Computed values

A Cd-for-Mn substitution (Cd_Mn) in AuMnSe4 in P2/m (25% Cd doping) was studied in DFT-LDA, where its DOS within ~0.4 eV of EF equals 0.431 states/eV per atom, its DOS spin polarization near EF equals -29.69 %, its net μ_spin per cell equals 6.52 Bohr magnetons and its largest local magnetic moment (spin contribution) equals 2.307 Bohr magnetons.
A Pb-for-Ag substitution (Pb_Ag) in SnMnAgSe4 in Imma (substituted fraction x = 1/4) was studied in PBEsol+DMFT, where its largest local d moment surviving at long times in the paramagnet equals 3.609 Bohr magnetons and its largest instantaneous d-shell moment m_inst equals 3.784 Bohr magnetons.
Al3Zn2NiY3 in P-62m was studied in SevenNet-0 (machine-learned potential), where its lowest optical-branch frequency at the BZ center (negative for an imaginary mode) equals 85.92 1/cm.
Within HSE06 hybrid DFT, Mg substituting for Hf in SrHfO3 in Pnma (1 in 8) is found to have a calculated largest Eg near the Fermi energy of 4.386 eV, a calculated E_gap (HOMO-LUMO) of 1.059 eV, a net μ_spin per cell of 2 Bohr magnetons and a largest local magnetic moment (spin contribution) of 0.714 Bohr magnetons. In experiments on SrHfO3 (Pnma), the band gap is 6.1 eV (film, spectroscopic ellipsometry).